{"compound": "PdScSi", "space_group": "P6̄m2", "method": "LDA (VWN)", "calculated bandgap [eV]": 0.00, "measured": "PdScSi (Pnma): band gap = 0 eV (a metal, no gap)"}
{"compound": "SeS", "space_group": "P1", "system": "+3% biaxial strain in the (010) plane", "method": "PET-MAD-S 1.6+D3(BJ) (machine-learned potential)", "remark": "doubtful: it relaxed to a cell whose proportions differ from the given one's by over 8%", "V/N [Å3/atom]": 27.2}
{"compound": "FeO₃Ru", "space_group": "Amm2", "method": "r²SCAN", "remark": "not the ground state; doubtful", "lowest zone-center optical phonon frequency (negative if imaginary) [cm^-1]": -135.6}
{"compound": "Hf₅Te", "space_group": "C2/m", "method": "HSE06", "calculated bandgap [eV]": 0.00}
{"compound": "AsBiK₂Li₄", "space_group": "Pmm2", "method": "PBEsol", "V/N [Å3/atom]": 25.6}
{"compound": "Na4InI5", "space_group": "Immm", "method": "PBEsol", "ΔHf [eV/atom]": -1.24}
{"compound": "Ruddlesden–Popper O₁₀Sr₄Ti₃", "system": "+1% biaxial strain parallel to (001), zero out-of-plane strain", "method": "HSE06", "calculated Eg (direct) [eV]": 3.631}
{"compound": "AsPt₅Zr", "space_group": "P4/mmm", "method": "PET-OMat-S (machine-learned potential)", "incompressibility [GPa]": 180}
{"compound": "Pb5Si3", "space_group": "Amm2", "method": "N12", "V/N [Å3/atom]": 32.1}
{"compound": "Al₆CaPd", "space_group": "P4/mmm", "method": "r²SCAN", "remark": "without LO-TO splitting", "highest-frequency Γ mode without LO–TO splitting [cm^-1]": 402}
{"compound": "As₂Ca₂Sr", "space_group": "P3̄m1", "method": "r²SCAN", "remark": "without LO-TO splitting", "highest-frequency Γ mode without LO–TO splitting [cm^-1]": 219}
{"compound": "MgRh₅", "space_group": "R32", "system": "+2.4% (0001) biaxial strain", "method": "PET-OMat-S (machine-learned potential)", "V/N [Å3/atom]": 14.8}